First-principles data

Within DFT (PBEsol), ZrAgIn intermetallic [Cmcm, orthorhombic] is found to have an average volume per atom of 19.8 Å3/atom.

L-Mg2NF was studied in MS0, where its average volume per atom equals 10.9 Å3/atom. As measured, it has a volume of 11.00 Å³/atom (diffraction).

Within DFT (r2SCAN), the strontium palladium gallium phosphide SrPd2GaP [I4mm, tetragonal] is found to have an average volume per atom of 18.8 Å3/atom.

the indium scandium aluminum nitride In2Sc2AlN5 [R3m, rhombohedral] was studied in DFT (r2SCAN), where its average volume per atom equals 11.3 Å3/atom.

SnGe3O4 [Pm] was studied in DFT (LDA), where its average volume per atom equals 15.2 Å3/atom.

Hg4As5P3 [P1] was studied in PET-OMat-S (machine-learned potential), where its average volume per atom equals 27.3 Å3/atom.

NaLiCuPS4 [I-4, tetragonal] ((001)-plane biaxial strain: -0.8%) was studied in r2SCAN+D3(BJ), where its average volume per atom equals 19.0 Å3/atom.

Within r2SCAN+D3(BJ), HfPtSSe3 [P3m1, trigonal] (at 6 GPa) is found to have an average volume per atom of 20.3 Å3/atom.